Simulation summary

Formula  Space group  Case  Theory  Remark  Result  experiment
bismuth tetratitanate  C2/c, monoclinic  -  DD-r2SCANH with spin-orbit coupling  -  energy by which the lowest direct gap exceeds the band gap with the DD-r2SCANH functional 0.38 eV  -
NaHgCdInTe₄  I4̄, tetragonal  temperature: 600, bands: hse06, carriers: holes, doping: 19  r2SCAN's bands fitted to HSE06's (with spin-orbit coupling)  -  HSE06+SOC band gap of the bands used 0.86 eV  -
Cs₂NaNi₃RhTe₆  R3̄m, rhombohedral  -  r²SCAN  -  mass density 5.80 g/cc; formation energy ΔEcp relative to the most competing phases 38 meV atom⁻¹; cohesive energy per atom 3.32 eV/atom  -
BaGd₂Ge₃O₁₀  P2₁/m, monoclinic  temperature: 300  Boltzmann equation in PET-OMat, on a structure that the potential relaxed and DFT didn't  -  average lattice thermal conductivity at 300 K from the Boltzmann transport equation with a machine-learned potential 2.30 W m-1 K-1; orientation-averaged phonon thermal conductivity at 300 K excluding phonon-isotope scattering (BTE with MLIP force constants) 2.31 W m-1 K-1; mean relative phonon linewidth at 300 K (BTE, machine-learning potential) 2.26 %; wave-like tunneling fraction of κL at 300 K from the Boltzmann transport equation with a machine learning potential 14.49 %; four-phonon scattering fraction for heat-carrying phonons at 300 K (BTE, MLIP) 7.0 %; MLIP-BTE mean free path Λ50 at 50% thermal conductivity accumulation at 300 K 21.2 nm  -
Zr₃SnO₈  P4̄m2, tetragonal  -  a calculation of effective masses (r2SCAN on HSE06's structure, without spin-orbit coupling)  -  energy separation to the next band at the valence band maximum 0.24 eV  -
Sr₃PbHf₄Ge₄O₂₀  P1̄, triclinic  -  HSE06  -  calculated band gap 5.13 eV  -
Ag2Au3Ga  C2/c  -  r2SCAN, from the Fermi surface  -  directionally averaged Drude plasma energy 6.68 eV  -
Mo₄C₁₅O₄N₃Cl₈  Amm2, orthorhombic  -  r²SCAN  -  difference in %R between polarizations (λ = 633 nm) 69 points  -
Y₂Mg₁₇  R3̄m, rhombohedral  -  r²SCAN  -  mass density 2.16 g/cc; formation energy ΔEcp relative to the most competing phases 14 meV atom⁻¹; cohesive energy per atom 1.99 eV/atom; DOS(EF) 0.39 per eV per atom  -
Mg₄P₆N₁₂S  I4̄3m, cubic  -  r2SCAN, at 300 K with vibrations  -  mean atomic volume at T = 300 K (r²SCAN, lattice vibrations included) 12.47 Å³ per atom  volume 12.37 Å³/atom (diffraction)
Ta₃NbMo₂C₂N₄  Pm, monoclinic  -  r²SCAN  -  atomic volume 11.4 Å³ per atom  -
Mo4TcSiB2  Amm2  -  r²SCAN  -  relative width of the superconducting gap distribution on the Fermi surface in r2SCAN, with any spin-orbit coupling correction 21 %; clean-limit London penetration depth (r2SCAN, with any spin-orbit correction) 66 nm; intrinsic coherence length ξ0 (r²SCAN, SOC-corrected where applicable) 34 nm; electron–phonon coupling constant times mean square phonon energy (r2SCAN, including any spin–orbit correction) 526 meV²; α²F-weighted log-average phonon energy from r2SCAN, including any correction for SOC 21.4 meV  -
Pt3Ga7  Im-3m  (110) surface  r²SCAN  -  WF 4.30 eV  -
AgCuZnSiTe₄  Pc, monoclinic  -  r²SCAN  -  cohesive energy per atom 2.97 eV/atom  -
LiPdF5  C2/c  (100) surface  r²SCAN  perhaps lowered by a distortion  surface energy 0.29 J/m²  -
francium hydride  Fm3̄m, cubic  -  r²SCAN  -  net spin moment 0.00 μ_B/atom  -
NiPtS2  I4122  -  r²SCAN  -  net spin moment 0.00 μ_B/atom  -
Ca₂TiTa₂N₅  R3m, rhombohedral  -  r2SCAN, from the optical spectrum  -  plasma frequency of the conduction electrons 4.08 eV  -
Cu₁₁Zn₃GeS₁₅(111̄) surface  Cm, monoclinic  -  r²SCAN  -  surface energy 0.61 J/m²  -
NaY₂RuIrH₁₂(011̄5) surface  R3m, rhombohedral  -  r²SCAN  may be polar  surface energy 0.79 J/m²  -
ZrSn₂Se₄(203̄) surface  C2/m, monoclinic  -  r2SCAN+rVV10  -  surface energy 0.17 J/m²  -
CsSnSb  P3m1, trigonal  -  r²SCAN  -  incompressibility 23 GPa  -
K₄NbO₄  P4̄2₁c, tetragonal  wavelength: 633, thickness: 10  r²SCAN  -  difference in %R between polarizations (λ = 633 nm) 8 points; ⟨σ_abs⟩/V over the 400–700 nm band for a small sphere in H₂O 5.9 μm² per μm³; ⟨σ_abs⟩/V over the 700–1350 nm band for a small sphere in H₂O 17.1 μm² per μm³; ⟨ε2^inter⟩ (λ = 800–2500 nm) 1.8  -
MgMoN₂  P6₃/mmc, hexagonal  temperature: 300  Boltzmann equation in PET-OMat, on a structure that the potential relaxed and DFT didn't  -  average lattice thermal conductivity at 300 K from the Boltzmann transport equation with a machine-learned potential 50.59 W m-1 K-1; highest principal lattice thermal conductivity at 300 K from the Peierls–Boltzmann equation with a machine-learned force field 63.15 W m-1 K-1; Boltzmann-transport lattice thermal conductivity κl along the poorest-conducting direction at 300 K from a machine-learned force field 25.46 W m-1 K-1; ratio of maximum to minimum directional lattice thermal conductivity at 300 K from the Boltzmann transport equation with a machine learning interatomic potential 2.48; orientation-averaged phonon thermal conductivity at 300 K excluding phonon-isotope scattering (BTE with MLIP force constants) 60.49 W m-1 K-1; mean relative phonon linewidth at 300 K (BTE, machine-learning potential) 0.54 %  -
RuAsSe  P2₁, monoclinic  -  r2SCAN+rVV10  -  formation energy per atom -0.53 eV/atom  -
yttrium nitride  P6₃/mmc, hexagonal  -  r²SCAN  -  atomic volume 15.0 Å³ per atom  YN (Fm-3m): volume 14.50 Å³/atom (diffraction)
ordered Ba₀.₂₅Sr₀.₇₅O  R3̄, rhombohedral  -  r²SCAN  -  mass density 5.30 g/cc; formation energy ΔEcp relative to the most competing phases 19 meV atom⁻¹; cohesive energy per atom 5.25 eV/atom  -
Rb₈HfS₄  F4̄3m, cubic  -  r2SCAN+rVV10  -  atomic volume 49.0 Å³ per atom  -
Sc₅Zr₂TiN₈  I4/mmm, tetragonal  -  r²SCAN  -  shear modulus G 181 GPa; Young's modulus 433 GPa  -
IrPd₂Ag  P4/mmm, tetragonal  -  r²SCAN  the magnetic order is undecided  maximum local magnetic moment 0.96 μ_B; saturation magnetisation μ_0M_s 0.30 T; abs(P(EF)) 3 %; energy of the lowest non-ferromagnetic order relative to the ferromagnetic state 4 meV per magnetic atom  -
CsCl-type MnNi(110) surface  -  -  r²SCAN  -  surface energy 2.03 J/m²  -
MgW₆O₁₂  R3, rhombohedral  -  PBEsol  -  calculated lowest direct bandgap 2.15 eV  -